According to PET-OMat-S (machine-learned potential), GeIn₂S (#25) has a volume of 29.1 Å³ per atom.
At the r²SCAN level, AgCdGaTe₃ (#8) (Cm-ordered, unlike-pair fraction 57%) shows a volume of 32.2 Å³ per atom.
At the r²SCAN+D3(BJ) level, ordered Zn₀.₂₅Hg₀.₇₅P₂ (#12) (under biaxial strain of +1.5% in the (100) plane) (remark: doubtful: a label or description may not fit the structure that was computed) shows a volume of 20.4 Å³ per atom.
At the SCAN+rVV10 level, Zr3Sc3Rh4In6 (Amm2) (at 4 GPa) shows a volume of 18.9 Å³ per atom.
According to HSE06+D3, SnF4 (I-43m) (remark: doubtful: two programs disagree under rev-vdW-DF2) has a volume of 14.0 Å³ per atom. In the lab, SnF4 (I4/mmm) shows a volume of 13.01 Å³/atom (diffraction).
According to r²SCAN, CuIn₂Ni₂Sn (#187) has a volume of 17.2 Å³ per atom.
According to TM, BaFeO₆ScSr (#216) has a volume of 12.4 Å³ per atom.
According to SevenNet-l3i5 (machine-learned potential), ordered HfTe₀.₇₅Se₁.₂₅ (#6) has a volume of 27.9 Å³ per atom.
At the rMS-RPBEl level, CoCuNi (#156) (at 8 gigapascals) shows a volume of 10.6 Å³ per atom.
At the r²SCAN level, Sc5SiTe4 (I4/m) (+4.5% biaxial strain in the (001) plane) shows a volume of 26.5 Å³ per atom.
At the r²SCAN level, AsBBaS₄ (#12) shows a volume of 25.7 Å³ per atom.
At the PBEsol level, Al₅As₂GaP₄ (#8) (under biaxial strain of -1% in the (001) plane) shows a volume of 20.9 Å³ per atom.